DFT results

Task: estimate the GFN1-xTB (tight binding) result for ordered GaP$_{0.6}$As$_{0.4}$ (Imm2) (remark: without LO-TO splitting).
Answer: maximum zone-center phonon frequency (no LO-TO splitting) 331 cm⁻¹

Q: What does r2SCAN+rVV10 give for BaScCuTe$_3$ (P2$_1$/m)?
A: The formation energy is -1.35 eV per atom.

Q: What does rSCAN give for PbF$_3$ (Fm$\bar{3}$m) (remark: doubtful: it includes the strain energy of another functional's geometry)?
A: The formation energy is -2.30 eV per atom.

Task: estimate the r2SCAN result for AlB$_2$N$_3$ (P3m1) (remark: doubtful: a label or description may not fit the structure that was computed).
Answer: distance from N to its farthest first-shell neighbor 1.677 Å

Task: estimate the PBEsol result for RbNaCdSe$_2$ (I$\bar{4}$m2) (remark: doubtful).
Answer: static dielectric constant ε$_0$ 13.3

Q: What does PBEsol give for zinc-blende GaN (F$\bar{4}$3m) (-2.4% biaxial strain in the (001) plane)?
A: The strain energy per atom is 11.29 meV atom⁻¹ and the mean biaxial stress (tension positive) is -6.734 GPa.

Q: What does rMGGAC give for RbCsS (P4/nmm) (remark: doubtful)?
A: The direction-averaged hole mass m$_h$ (harmonic mean) is 2.625 m_0.

Task: estimate the r2SCAN result for Ir$_2$NiAgAl$_4$ (Cmmm).
Answer: theoretical E$_g$ 0.00 eV

Task: estimate the r2SCAN+rVV10 result for MnAlO$_3$ (R$\bar{3}$) (remark: not the ground state).
Answer: magnetic moment 0.80 μ_B/atom

Task: estimate the HSE06 result for TiTa2W (P4/mmm) (on the lattice of TiTa2Cr) (remark: without LO-TO splitting).
Answer: maximum zone-center phonon frequency (no LO-TO splitting) 261 cm⁻¹

Task: estimate the PBEsol result for NiWSe$_4$ (P2/c).
Answer: Θ$_D$ (elastic) 260.9 K

Q: What does r2SCAN+D3(BJ) give for Ba$_3$MoO$_6$ (C2/m) (+2% biaxial strain in the (010) plane)?
A: The theoretical minimum direct band gap is 2.698 eV.

Task: estimate the PBEsol result for LaAl$_4$AgS$_8$ (R3m).
Answer: static dielectric constant ε$_0$ 16.2

Task: estimate the mBEEF result for CaLaRu$_2$Sn$_2$ (P4mm) (remark: doubtful: it includes the strain energy of another functional's geometry).
Answer: formation energy -0.55 eV per atom

Q: What does PBEsol give for Y$_2$PtAl$_3$ (R$\bar{3}$m)?
A: The elastic constant C$_{33}$ is 196.4 GPa, the elastic constant C$_{44}$ is 58.99 GPa, the directionally averaged bare plasma frequency is 4.086 eV, the Drude plasma frequency for light polarized in the basal plane is 3.911 eV, the bare c-axis plasma frequency ω$_p$,c is 4.415 eV and the direction-averaged resistivity scaling figure of merit (ρ$_{0λ}$) is 15.02 10⁻¹⁶ Ω m².

As measured, AgInSe2 (I-42d) has a band gap of 1.24 eV (chalcopyrite, 300 K).
Task: estimate the HSE03 result for chalcopyrite AgInSe$_2$.
Answer: theoretical E$_g$ 0.79 eV

Task: estimate the MACE-MPA-0 (machine-learned potential) result for BaPd$_2$Sn (R$\bar{3}$m) (remark: without LO-TO splitting).
Answer: maximum zone-center phonon frequency (no LO-TO splitting) 159 cm⁻¹

Task: estimate the HSEsol result for MnAu$_2$Ga (Fm$\bar{3}$m).
Answer: DOS near E$_F$ (about ±0.2 eV) 0.282 states/eV per atom, spin polarization near the Fermi level -20.58 % and largest local spin magnetic moment μ$_{spin}$ 4.425 μ_B

Task: estimate the r2SCAN result for Ti$_3$Ir$_2$NiAl$_3$ (P$\bar{6}$2m).
Answer: DOS near E$_F$ (about ±0.2 eV) 0.238 states/eV per atom

When RuZn3 (I4/mmm) is measured, the volume is 13.80 Å³/atom (293 K, diffraction).
Task: estimate the LDA result for RuZn$_3$ (Pmmm).
Answer: volume 12.9 A^3/atom

Q: What does MGGAC give for BiSeCl (R3m)?
A: The theoretical E$_g$ is 2.04 eV.

In the lab, MoCo3 (P63/mmc) shows a formation enthalpy of -21.2 kJ/mol (298 K, solid-electrolyte emf data).
Task: estimate the SevenNet-0 (machine-learned potential) result for MoCo$_3$ (I4/mmm).
Answer: formation energy -0.12 eV per atom

Q: What does r2SCAN give for LiZrSe2 (P-3m1) (-0.75% uniaxial strain along [0001])?
A: The unit-cell parameter a is 3.748 Å, the lattice constant c is 6.617 Å, the ρ$_{calc}$ is 5.283 g/cm³, the average nearest-neighbor distance is 2.721 Å, the shortest Li nearest-neighbour distance is 2.717 Å and the distance from Li to its farthest first-shell neighbor is 2.717 Å.

Task: estimate the MACE-MPA-0+D3(BJ) (machine-learned potential) result for Ba$_2$CuAgO$_3$ (Cm).
Answer: Voigt–Reuss–Hill shear modulus 15.91 GPa, Hill Young's modulus E$_H$ 42.91 GPa, highest Γ-point phonon frequency of the simulation cell 644.7 cm⁻¹, Poisson's ratio from the Hill-averaged bulk and shear moduli 0.349, aggregate compressional wave velocity V$_P$ 3.602 km s⁻¹ and transverse sound velocity v$_t$ of the polycrystalline aggregate 1.736 km s⁻¹

Task: estimate the PBEsol result for CaZn$_2$In (P4/mmm) (on the lattice of CaAu2In) (remark: without LO-TO splitting).
Answer: maximum zone-center phonon frequency (no LO-TO splitting) 206 cm⁻¹

Task: estimate the r2SCAN result for Li$_2$TiF$_6$ (P$\bar{3}$1m) (+3.38% shear strain between [0001] and [1-100]).
Answer: theoretical E$_g$ 5.21 eV

Task: estimate the rVV10 result for Na$_2$N$_2$C$_2$SO (Pm).
Answer: wavenumber of the lowest-lying optical phonon at the Brillouin zone centre (negative if imaginary) 48.71 cm⁻¹

Task: estimate the PET-MAD-S 1.6 (machine-learned potential) result for HgGa$_4$P$_4$Se (R3m).
Answer: formation energy -0.44 eV per atom

Task: estimate the LDA result for GaAl2NP2 (Cm) (remark: doubtful: it includes the strain energy of another functional's geometry).
Answer: formation energy -0.67 eV per atom

Task: estimate the mBEEF result for MAX-phase Nb$_2$GaC (+1.5% biaxial strain in the (0001) plane).
Answer: DOS near E$_F$ (about ±0.2 eV) 0.434 states/eV per atom, strain energy per atom 6.490 meV atom⁻¹ and mean biaxial stress (tension positive) 4.748 GPa

Task: estimate the PBEsol result for V3Mo2 (I4/mmm).
Answer: wavenumber of the lowest-lying optical phonon at the Brillouin zone centre (negative if imaginary) 96.48 cm⁻¹, phonon contribution to the basal-plane electrical resistivity at 300 K 9.146 μΩ·cm, c-axis ρ$_e$-ph at 300 K 12.94 μΩ·cm, total EPC strength λ 0.636 and electronic MFP λ$_e$ (T = 300 K) 6.532 nm

Q: What does B3LYP give for MgPb$_2$Se$_3$ (P$\bar{3}$m1) (-2.4% biaxial strain in the (0001) plane)?
A: The theoretical E$_g$ is 0.97 eV.